At the DFT (r2SCAN) level, monoclinic Ag3RhHfO5 in No. 12 shows a calculated lowest direct bandgap of 1.42 eV.

At the r2SCAN+rVV10 level, Cu<sub>3</sub>VS<sub>3</sub> in P1, No. 1 shows a formation enthalpy of -0.53 eV/atom.

According to DFT (r2SCAN), the (210) surface plane of LuCoC in P2<sub>1</sub>/c, No. 14 (treated as non-magnetic) has a surface energy of 1.55 J m-2.

At the DFT (r2SCAN) level, LuMnSi in Pnma shows a maximum local moment m<sub>max</sub> of 3.49 μ_B, a μ_0M_s of 0.00 T, a spin polarization ratio at the Fermi energy (absolute value) of 0.00 % and a FM stabilisation energy against the most favourable competing order of -123 meV per magnetic atom. In the lab, LuMnSi (Pnma) shows an ordered moment of 2.18 μB (for Mn, at 2 K, by neutron diffraction).

At the DFT-PBEsol level, tetrairon mononitride in P312, No. 149 shows a volume per atom of 9.8 A^3/atom. In the lab, Fe4N (P-43m) shows a volume of 10.89 Å³/atom (diffraction).

At the r2SCAN+U+rVV10 level, CdMn<sub>2</sub>WO<sub>6</sub> in P-1, No. 2 shows a calculated density of 6.76 g/cm3.

According to r2SCAN+rVV10, Ru3Se5F2 in P21 has a maximum local moment m<sub>max</sub> of 0.84 μ_B, a μ_0M_s of 0.00 T and a FM stabilisation energy against the most favourable competing order of -12 meV per magnetic atom.

At the r2SCAN+U level, NiSiO<sub>4</sub> in Cmcm, No. 63 shows a volume per atom of 9.8 A^3/atom.